How well do first-principles methods describe Rb2SrP2O7 (C2/c)?

### Volume
| source | value | notes |
|---|---|---|
| r2SCAN | 16.25 Å³/atom | calculated |
| lab | 16.19 Å³/atom | diffraction |